MN12-SX gives As2SSe2 (No. 12) (at 2 GPa) a reflectance at 589 nm of 48.26 %, a refractive index at 589 nm of 5.237, a refractive index at 193 nm of 1.154 and an extinction coefficient at 193 nm of 2.269. Experimentally, As2SSe2 (amorphous) at ambient pressure has a refractive index of 2.7 (at 1550 nm).
PET-OMat-S (machine-learned potential) predicts that Mn2Fe4PdNi5 (No. 25) has a lowest optical phonon at the zone centre (negative if imaginary) of 44.04 cm⁻¹.
PBEsol+D3(BJ) predicts that cubic KCdF3 (Pm-3m) has a median energy of the optical transitions of 12.63 eV.
PBEsol+U predicts that ZnNiO2 (No. 47) has a net magnetic moment of 0.00 μB/atom.
r2SCAN+D3(BJ) predicts that 1T-NbS2 (No. 164) (at 2 GPa) has a lattice constant a of 3.345 Å, a lattice constant c of 5.725 Å, a density of 4.701 g/cm³, a mean distance to the nearest neighbour of 2.464 Å, a shortest distance from S to its first shell of neighbours of 2.464 Å and a longest distance from S to its first shell of neighbours of 2.464 Å. When NbS2 (P-3m1) is measured, a = 3.42, c = 5.938 Å (film, 293 K, synchrotron powder XRD). When NbS2 (rhombohedral, R3m) at ambient pressure is measured, the density is 4.4 g/cm³ (298 K).
rev-vdW-DF2 gives ZrTiTe4 (No. 10) (+2.4% biaxial strain in the (100) plane) a volume of 29.1 Å³/atom.
DFT-PBEsol predicts that Ca2Ni3As (No. 166) (+2.4% shear strain between [0001] and [11-20]) has a calculated band gap of 0.00 eV.
PBEsol+DMFT predicts that Zr2FeIr2CoAl2 (No. 115) has a largest lasting moment of a d shell in the paramagnet of 0.612 μB, a largest instantaneous moment of a d shell of 1.695 μB and a mass enhancement of the quasiparticles of 1.886.
optB88-vdW+SOC gives CeNiMg3Al (No. 63) a net magnetic moment of 0.12 μB/atom.
PET-OMat-S (machine-learned potential) gives Sn5Pb4Si3 (No. 156) a volume of 34.4 Å³/atom.
DFT (r2SCAN) predicts that AuGa2PSe2 (No. 119) has a density of 6.302 g/cm³, a mean distance to the nearest neighbour of 2.434 Å, a lattice constant a of 3.926 Å, a lattice constant c of 17.96 Å and a mean distance from the Au site to its 4 nearest neighbours of 2.599 Å.
DFT (r2SCAN) gives Pt2NiAg3 (No. 12) an elastic Debye temperature of 260.9 K.
DFT-PBEsol gives ScAuIn5 (P4/mmm) (-3% uniaxial strain along [001], other dimensions held) a density of states within about 0.2 eV of the Fermi level of 0.436 states/eV per atom, an energy relative to the unstrained cell of 7.140 meV/atom and a uniaxial stress, positive in tension of -3.482 GPa.
DFT (LDA) predicts that CsHI2 (I4/mcm) has a mean electron effective mass of 0.69 m_e.
DFT-PBEsol gives B2PAs (No. 160) (+2.4% biaxial strain in the (10-10) plane) (remark: without LO-TO splitting) a highest zone-center phonon frequency of 738 cm-1.
WC gives Sn2Pb2SeTe3 (No. 12) (remark: doubtful: it includes the strain energy of another functional's geometry) a formation energy of -0.36 eV/atom.
r2SCAN+rVV10 predicts that Ta4ReTe10 (No. 8) (-2% biaxial strain in the (001) plane) has a volume of 26.3 Å³/atom.
DFT-PBEsol predicts that CrCu4 (No. 87) (on the lattice of CrIr4) has a net magnetic moment of 0.72 μB/atom.
hybrid DFT (HSE06) predicts that Sc6Co3AsP2 (No. 5) has a calculated band gap of 0.00 eV.
DFT-PBEsol gives Mg2CoZn3 (No. 166) a bulk modulus of 96 GPa.
DFT (r2SCAN) predicts that BaLuCuS2Se (No. 63) has a hole mass (harmonic mean over directions) of 0.630 m_e.
hybrid DFT (HSE06) predicts that Ca2OsBiO6 (R-3) has a net magnetic moment of 0.30 μB/atom.
MACE-MPA-0 (machine-learned potential) predicts that YTi2Co3 (No. 123) (remark: without LO-TO splitting) has a highest zone-center phonon frequency of 273 cm-1.
DFT (r2SCAN) gives AuCu2Ag (No. 119) a formation energy of 0.02 eV/atom.